Simulation summary

orthorhombic Pb3SrO4 in Cmmm, #65 / HSE06 hybrid DFT / calculated band gap 0.5 eV
tetragonal SrZnSi2N4 in I-4, #82, in the CaZnSi2N4 lattice / HSE06 hybrid DFT / calculated band gap 3.5 eV
rhombohedral SrCaO2 in R-3m, #166 / HSE12 / calculated band gap 5.4 eV
In4GaAs2Sb3 in R3m / B3PW91 / calculated band gap 0.0 eV
orthorhombic Y2ZnSb in Amm2, #38 / DFT (PBEsol) / calculated band gap 0.0 eV
trigonal Na2La2SSe3 in P3m1, #156 / GW (G₀W₀@r2SCAN) / calculated band gap 3.2 eV
TiNbMo in Imma / WC / calculated band gap 0.0 eV
hexagonal ZrNiCdAl in P-6m2, #187 / HSE06 hybrid DFT / calculated band gap 0.0 eV
MnP-type NiSi in Pnma, +1% uniaxial strain along [100] / HSE12 / calculated band gap 0.0 eV [measured: unstrained NiSi (Pnma): band gap = 0 eV (a metal, no gap)]
wolframite-type MgWO4 in P2/c, #13, -0.8% biaxial strain parallel to (001) / HSE06 hybrid DFT / calculated band gap 4.9 eV [measured: unstrained MgWO4 (wolframite, P2/c): band gap = 4.06 eV (direct, optical absorption)]
zinc-blende BP / HSE06 hybrid DFT / calculated band gap 2.0 eV [measured: band gap = 2.1 eV]
orthorhombic Si4C3Ge in Pmm2, #25, +1% biaxial strain parallel to (001) / DFT (PBEsol) / calculated band gap 0.0 eV
triclinic AgC2SeSO6F6 in P1, #1 / HSEsol / calculated band gap 0.0 eV
orthorhombic RbBa2TaO5 in Immm, #71, -0.8% biaxial strain parallel to (010) / DFT-LDA / calculated band gap 3.2 eV
tetragonal TaVCu6Zn4 in I4/mmm, #139, applied [110]–[001] shear of +3.6% / HSE06 hybrid DFT / calculated band gap 0.0 eV
monoclinic Pb2Si3 in C2/m, #12 / optB88-vdW / calculated band gap 0.0 eV